NbReSi (P-62m): calculated and measured properties

Debye temperature: calculated: r2SCAN 460 K | lab: 331 K (hexagonal ZrNiAl-type, calorimetric, heat capacity)
Electron-phonon coupling: calculated: linear response in PBEsol 0.82 | lab: 0.66 (hexagonal ZrNiAl-type, by McMillan's formula, heat capacity and Tc)
Lattice constant c: calculated: PBE 3.316 Å; r2SCAN 3.31 Å; PBEsol 3.278 Å | lab: 3.485 Å (hexagonal ZrNiAl-type, 300 K, powder XRD)
Lattice constant a: calculated: r2SCAN 6.831 Å; PBE 6.866 Å; PBEsol 6.819 Å | lab: 6.719 Å (hexagonal ZrNiAl-type, 300 K, powder XRD)